First-principles data

Task: estimate the DFT-r2SCAN result for Ba4Ir3O10 (P21/c) (remark: the magnetic order is undecided).
Answer: maximum local moment m_max 0.20 μ_B, magnetization 0.05 T, modulus of the electron spin polarization P(EF) 94 % and FM stabilisation energy against the most favourable competing order -1 meV per magnetic atom

Task: estimate the r2SCAN+U result for NiLi2O2F (#12).
Answer: maximum local moment m_max 0.97 μ_B, magnetization 0.00 T and FM stabilisation energy against the most favourable competing order -6 meV per magnetic atom

Q: What does r2SCAN+U give for AgMn(PO4)2 (C2/m)?
A: The maximum local moment m_max is 2.60 μ_B, the magnetization is 0.00 T and the FM stabilisation energy against the most favourable competing order is -34 meV per magnetic atom.

Q: What does r2SCAN+U give for Cr2YSbO8 (#4)?
A: The maximum local moment m_max is 0.79 μ_B, the magnetization is 0.14 T and the FM stabilisation energy against the most favourable competing order is 3 meV per magnetic atom.

Task: estimate the DFT-r2SCAN result for Ru2Ra3O9 (#167).
Answer: maximum local moment m_max 0.94 μ_B, magnetization 0.22 T and FM stabilisation energy against the most favourable competing order 10 meV per magnetic atom

Q: What does r2SCAN+rVV10 give for NiSr2 (#12) (remark: the magnetic order is undecided)?
A: The maximum local moment m_max is 0.37 μ_B, the magnetization is 0.00 T, the modulus of the electron spin polarization P(EF) is 0.00 % and the FM stabilisation energy against the most favourable competing order is -1 meV per magnetic atom.

Task: estimate the DFT-r2SCAN result for quadruple perovskite Mn4Cu3DyO12 (remark: 4f moments left out).
Answer: maximum local moment m_max 2.71 μ_B, magnetization 0.62 T, modulus of the electron spin polarization P(EF) 100 % and FM stabilisation energy against the most favourable competing order -85 meV per magnetic atom

Q: What does r2SCAN+rVV10 give for Li5Sr2Al5 (Pmmm) (remark: the magnetic order is undecided)?
A: The maximum local moment m_max is 0.05 μ_B, the magnetization is 0.00 T, the modulus of the electron spin polarization P(EF) is 0.00 % and the FM stabilisation energy against the most favourable competing order is -1 meV per magnetic atom.

Q: What does DFT-r2SCAN give for Y5Ir2O12 (C2/m)?
A: The maximum local moment m_max is 0.62 μ_B, the magnetization is 0.00 T and the FM stabilisation energy against the most favourable competing order is -3 meV per magnetic atom.

Q: What does DFT-r2SCAN give for CaMnC (P4/nmm)?
A: The maximum local moment m_max is 1.88 μ_B, the magnetization is 0.00 T, the modulus of the electron spin polarization P(EF) is 0.00 % and the FM stabilisation energy against the most favourable competing order is -12 meV per magnetic atom.

Q: What does r2SCAN+U give for W2Mg4O9 (#15) (remark: the magnetic order is undecided)?
A: The maximum local moment m_max is 0.39 μ_B, the magnetization is 0.15 T and the FM stabilisation energy against the most favourable competing order is 0.0 meV per magnetic atom.

Q: What does DFT-r2SCAN give for Fe2Sr3O5 (#71)?
A: The maximum local moment m_max is 3.30 μ_B, the magnetization is 0.00 T and the FM stabilisation energy against the most favourable competing order is -122 meV per magnetic atom.
Experimentally, Fe2Sr3O5 (Immm) has an ordered moment of 2.76 μB (for Fe, 1.4 K, neutron powder diffraction).